formula	symmetry	system	theory	remark	result	experiment
GaZnSe2	No. 58	-	r2SCAN+rVV10	-	ΔHf -0.7 eV per atom	-
PdMn2	No. 139	-	DFT-r2SCAN	-	net magnetization 0.0 μB/atom	-
ScMoO2	P-1	-	DFT-r2SCAN	-	largest site-resolved magnetic moment 1.41 Bohr magnetons; magnetization 0.00 T; absolute spin polarisation at the Fermi level 0.00 %; min(E_non-FM) − EFM -114 meV per magnetic atom	-
TiCrSrO6	No. 2	-	DFT-r2SCAN	-	ΔHf -2.8 eV per atom	-
LuB3O6	Ibam	-	DD-r2SCANH with spin-orbit coupling	-	calculated energy gap 8.8 eV	-
CuAgCaCl4	No. 136	-	DFT-r2SCAN	-	ΔHf -1.5 eV per atom	-
Ti2CrSn4	Pbcm	-	DFT-r2SCAN	-	largest site-resolved magnetic moment 3.61 Bohr magnetons; magnetization 0.00 T; absolute spin polarisation at the Fermi level 0.00 %; min(E_non-FM) − EFM -234 meV per magnetic atom	-
Cr5C2Se	No. 166	-	DFT-r2SCAN	-	net magnetization 0.0 μB/atom	-
Al6In5ScO18	No. 26	-	DFT-r2SCAN	-	atomic volume 10 Å³ per atom	-
WAg2Ba2Te5	No. 2	-	DFT-r2SCAN	-	ρ_calc 6.56 g/cc; energy above the convex hull of competing phases 67 meV per atom; crystal binding energy relative to isolated atoms 3.77 eV per atom; electronic density of states at the Fermi level N(EF) 0.07 per eV per atom	-
potassium gallium hydride	No. 62	-	DFT-r2SCAN	-	atomic volume 15 Å³ per atom	volume 15.26 Å³/atom (diffraction)
Be4SiC3	No. 119	-	DFT-r2SCAN	-	bulk elastic modulus 206 GPa	-
Fe4F13	No. 146	-	r2SCAN+U	-	atomic volume 13 Å³ per atom	-
L10 CoPt	P4/mmm	-	DFT-r2SCAN	-	ρ_calc 15.79 g/cc; energy above the convex hull of competing phases 3 meV per atom; crystal binding energy relative to isolated atoms 5.34 eV per atom; electronic density of states at the Fermi level N(EF) 0.70 per eV per atom	CoPt (phase not stated): density 15.74 g/cm³ (annealed, partially ordered)
ZrAu2PtO5	No. 5	-	DFT-r2SCAN	-	atomic volume 15 Å³ per atom	-
germanium monosulfide	No. 186	-	DFT-r2SCAN	-	relative total energy ΔE of the NaCl-type polymorph 56 meV per atom	-
SrSiAs2	No. 122	(101) surface plane	DFT-r2SCAN	may be polar	E_surf 0.8 J m-2	-
MnCaBa2Se4	No. 11	-	DFT-r2SCAN	-	ρ_calc 4.75 g/cc; energy above the convex hull of competing phases 97 meV per atom; crystal binding energy relative to isolated atoms 4.37 eV per atom	-
Ru3TiB2	No. 36	-	DFT-r2SCAN	-	net magnetization 0.0 μB/atom	-
magnesium orthosilicate	No. 164	(20-21) surface plane	DFT-r2SCAN	-	E_surf 1.6 J m-2	-
Nb5CrO6	No. 123	-	DFT-r2SCAN	-	ΔHf -2.1 eV per atom	-
Cd3Tl2Te4	No. 164	(11-22) surface plane	r2SCAN+rVV10	-	E_surf 0.4 J m-2	-
AgCuPdO2	P-1	-	DFT-r2SCAN	-	ρ_calc 8.00 g/cc; crystal binding energy relative to isolated atoms 3.79 eV per atom; electronic density of states at the Fermi level N(EF) 0.163 per eV per atom	-
Cu7LuO12	No. 204	-	DFT-r2SCAN	-	atomic volume 9 Å³ per atom	-